With LAK, we obtain for BaFeLaMg2 (space group No. 123) (under biaxial strain of +2% in the (001) plane, other dimensions fixed) a calculated band gap of 0.00 eV.

With optPBE-vdW, we obtain for W2Ru3Ni (space group Cm) (+1.2% biaxial strain in the (100) plane) a calculated band gap of 0.00 eV.

With r2SCAN, we obtain for Cu2La2O5 (space group No. 55) (-0.8% (100) biaxial strain) a maximum first-shell Cu–neighbour separation r_max of 1.951 Å and an ε⊥ (normal to the (100) plane) of 0.956 %.

Calculations on Nb3Ru6AlAg2 (space group Immm) with r2SCAN yield an E_form of -0.15 eV per atom.

Calculations on ordered HfGe0.75Sn0.25 (space group No. 35) with r2SCAN yield an E_form of -0.34 eV per atom.

With PBEsol, we obtain for BaO8Pd4 (space group No. 166) (cell parameters taken from BaNi4O8) (remark: doubtful: the cells may differ in a second way, such as a distortion that only some of them made, so their differences needn't come from the stated change) a DOS near EF (about ±0.4 eV) of 0.621 states/eV per atom.

Calculations on ScCoCuSn (space group F-43m) with LDA yield a DOS near EF (about ±0.2 eV) of 0.746 states/eV per atom and an average Fermi velocity of 3.310 10⁵ m/s.

With r2SCAN, we obtain for Co7Ru (space group No. 139) a density of 9.291 g/cm3, an average nearest-neighbor distance of 2.435 Å, a cell parameter a of 4.004 Å, a unit cell dimension c of 11.45 Å and a ⟨dNN⟩ (Ru site, 14-fold coordination) of 2.647 Å.

With r2SCAN, we obtain for Al3As3InN (space group No. 25) an incompressibility of 87 GPa.

With HSE06+D3, we obtain for F4Pb (space group No. 15) (remark: doubtful: two programs disagree under rVV10) a mean atomic volume of 12.3 Å³ per atom. When F4Pb (I4/mmm) is measured, the volume is 14.48 Å³/atom (diffraction).

With HISS, we obtain for In4PdSc5 (space group No. 123) a calculated band gap of 0.00 eV.

With PET-OMat-S (machine-learned potential), we obtain for Al2C2NTi5 (space group No. 166) an E_form of -0.96 eV per atom.

Calculations on PtScTi (space group No. 189) with PET-OMat-S (machine-learned potential) (remark: without LO-TO splitting) yield a highest Γ-point phonon frequency of 293 1/cm.

Calculations on Nb5Se4 (space group No. 87) with PET-OMAD-S (machine-learned potential) yield an E_form of -0.77 eV per atom.

Calculations on ordered Sn0.75Si0.25 (space group No. 122) with GAM yield a calculated band gap of 0.00 eV.

Calculations on MgN4WZn2 (space group No. 121) with r2SCAN yield a cell parameter a of 4.701 Å, a unit cell dimension c of 8.984 Å, a density of 6.605 g/cm3 and an average nearest-neighbor distance of 1.942 Å.